Simulation summary

| Compound | Space group | Case | Theory | Remark | Theoretical band gap [eV] | lab value |
|---|---|---|---|---|---|---|
| Sn<sub>3</sub>TiS<sub>6</sub>Te<sub>2</sub> | P3m1 | [11-20] axis strained uniaxially by -1.5% | HSE06+D3(BJ) | - | 0.00 | - |
| V<sub>2</sub>ZnO<sub>6</sub> | C2 | - | HSE06 hybrid DFT | doubtful: this method may have relaxed the cell to another structure than the given one | 4.09 | optical gap 2.09 eV (from a Tauc plot for an indirect gap, at an unstated temperature, by diffuse reflectance, on a powder) |
| InPtRhSc | I-4m2 | - | r2SCAN meta-GGA | - | 0.00 | - |
| Ga<sub>4</sub>PAs<sub>2</sub>Sb | I-42m | in the Al<sub>4</sub>PAs<sub>2</sub>Sb lattice | GGA-PBEsol | - | 0.38 | - |
| tetragonal rutile SnO<sub>2</sub> | - | ε<sub>biax</sub> = +0.75% in the (100) plane | HISS | - | 4.29 | unstrained SnO2 (rutile, P42/mnm): band gap 3.62 eV (298 K) |
| Bi<sub>2</sub>SrO<sub>4</sub> | R-3m | [11-20] axis strained uniaxially by +1.5% | CAM-B3LYP | - | 5.76 | - |
| SrAu2AgZn2 | P-3m1 | - | HSEsol | - | 0.00 | - |
| PtGe<sub>2</sub> | Fm-3m | in the PtSn<sub>2</sub> lattice | r2SCAN+rVV10 | - | 0.00 | unstrained PtGe2 (Pnnm): band gap 0 eV (metallic, no gap) |